Computed values

- PbSnSeS2, sheet: rev-vdW-DF2 (remark: doubtful) work function 6.5 eV
- CaF2-type cobalt disilicide, neutral Si vacancy defect, 24-atom cell, Co-rich: BLYP (remark: doubtful: it includes the strain energy of another functional's geometry) formation enthalpy 0.8 eV
- aluminium tantalate(110) surface (#109), 4.6 Å film: HSE06@PBE CBM depth below vacuum 3.5 eV
- 2H-molybdenum ditelluride: LDA ΔHf -0.3 eV per atom [lab value: MoTe2 (P21/m): formation enthalpy = -84 kJ/mol (powder, 298.15 K, quoted from O'Hare and Hope)]
- Ga₅P₂As₂Sb(112̄0) surface (#160), 4.1 Å film: LDA calculated energy gap 1.6 eV
- Ga₂AlP₂As(010) surface (#44), 5.9 Å film: PBE calculated energy gap 0.3 eV
- Ga₃Te₂Se (#8): LDA (remark: doubtful: it includes the strain energy of another functional's geometry) ΔHf -0.4 eV per atom
- rock-salt HfC (Fm-3m): PBEsol DOS near EF (about ±0.4 eV) 0.150 states/eV per atom
- HfZrTiN₃(010) surface (#44), 4.4 Å film: PBEsol surface energy γ 1.6 J/m^2
- V₂RuCoSi₂(100) surface (#31), 5.5 Å film: r²SCAN work function 4.7 eV
- NiCuAl₃(112̄0) surface (#156), 4.1 Å film: PBE work function 4.6 eV
- MoSiC₂(112̄0) surface (#156), 4.6 Å film: LDA (remark: doubtful: it includes the strain energy of another functional's geometry) surface energy γ 2.3 J/m^2
- nickel monosilicide (#59): PW91 calculated energy gap 0.0 eV [lab value: NiSi (Pnma): band gap = 0 eV (a metal, no gap)]
- Hg₂SSe(112̄0) surface (#156), 4.2 Å film: r²SCAN CBM depth below vacuum 4.1 eV
- In₆TeSe₂S₃ (#8), 2D form, 1 layer: LDA (remark: doubtful) IP 6.3 eV
- NaCl-type strontia(001) surface, 7.8 Å film: PBEsol (remark: doubtful: it includes the strain energy of another functional's geometry) surface energy γ 0.6 J/m^2
- RuPd₄AlI₂ (#139), neutral I vacancy defect, 32-atom cell, from the pure elements: PBE+D3(BJ) formation enthalpy 2.2 eV
- Zn3SiSe (P3m1), sheet, 1 layer: LDA energy of cleavage 0.5 J/m^2
- AlTaN₂O (#9), neutral N vacancy defect (next to 1 Al and 2 Ta), 40-atom cell, from the pure elements: SevenNet-0 (machine-learned potential) formation enthalpy 4.9 eV
- Ca2Pb3Sn3 (P-4m2), Y substituting for Ca (next to 4 Pb and 8 Sn), 25% Y: PBEsol length of lattice vector a 4.776 Å, lattice parameter c 9.502 Å, avg. dopant–NN distance (12 neighbors) 3.351 Å, relative change in mean atomic volume -0.954 %
- manganese molybdate(001) surface (#13), 7.1 Å film: LDA (remark: not the ground state) largest on-site spin moment 2.844 Bohr magnetons
- Sc16Al15Au (Fm-3m): r²SCAN DOS near EF (about ±0.4 eV) 0.512 states/eV per atom
- 4H-tin(IV) selenide, 2D form, 1 layer: PBE+D3(BJ) mean nearest-neighbour distance 2.724 Å, out-of-plane distance between the outermost atoms 3.198 Å, length of lattice vector a 3.819 Å
- Pb₃SiC₂, neutral Si vacancy defect in a sheet, 24-atom cell: RPBE DOS near EF (about ±0.4 eV) 0.395 states/eV per atom